First-principles data

Crystal	Symmetry	Method	Average volume per atom [Å³ per atom]	lab value
SiGe7	P3m1	GFN1-xTB (tight binding)	24	-
BaSiO2S	P4/mmm	GGA-PBE	15	-
intermetallic LiZn	Pm-3m	PET-OMat-S (machine-learned potential)	15	LiZn (Fd-3m): volume 15.14 Å³/atom (diffraction)
zirconium hafnium oxide (Zr2HfO6)	I4/mmm	vdW-DF-cx	11	-